| Compound | Space group | System | Functional | Remark | Result | lab value |
|---|---|---|---|---|---|---|
| wurtzite AlN (11-20) | #186 | 9.4 Å thick film | HSE03 | - | computed minimum direct band gap 3.948 eV | bulk AlN (P63mc): band gap 6.28 eV |
| hcp Tl (0001) | - | 11.1 Å thick film | DFT-r2SCAN | - | computed E_g 0.00 eV | bulk Tl (P63/mmc): band gap 0 eV (a metal, no gap) |
| Li2Zn2PAs | R3m | neutral Li vacancy (10-fold site), under +1.2% of biaxial strain in the (0001) plane ({111} on the underlying cubic axes), 24-atom cell | LDA+U | doubtful | total spin moment m_s of the cell 0.002 μB; maximum local spin moment 0.000 μB | - |
| trigonal GaInSc2O6 | #164 | - | DFT-PBEsol | - | ΔE_f -2.56 eV atom⁻¹ | - |
| NiPtGeSi | - | (010) slab, thickness: approx. 12 Å | WC | - | E_vac − E_F 4.76 eV | - |
| rocksalt BaS | - | - | PBE0@PBE | - | computed minimum direct band gap 3.840 eV | smallest direct gap 3.94 eV (NaCl type, single crystal, 2 K, direct gap at X point) |
| trigonal Al2GaN3 | #156 | Ga-site B (B(Ga)) (site 2 of 2), 1 out of 8 | PET-OMAD-S+D3(BJ) (machine-learned potential) | - | ΔE_sub 0.23 eV | - |
| SbBr3 | C2/m | sheet, 1 layer | PBE+D3(BJ) | - | ⟨d_NN⟩ 2.833 Å; vertical height h between the lowest and highest atoms 3.305 Å; lattice parameter a 7.002 Å | - |
| cubic C (111) | #227 | film thickness: 8.2 Å, termination: H | DFT-PBEsol | - | computed minimum direct band gap 2.850 eV | bulk C (Fd-3m): smallest direct gap 7.3 eV (ultraviolet reflectance with Kramers-Kronig analysis) |
| Ga2AlN2As | P3m1 | Cd substituting for Al, 1 in 4 | DFT-PBEsol | - | ΔE_sub 1.81 eV | - |
| β-AlGaO3 (100) | - | 5.8 Å thick film | HSE06@PBE | - | electron affinity 3.02 eV | - |
| moganite (SiO2) | - | (001) facet, 3.4 Å thick film | AM05 | - | electron affinity 3.52 eV | SiO2 (amorphous): electron affinity 0.9 eV (300 K, approximate) |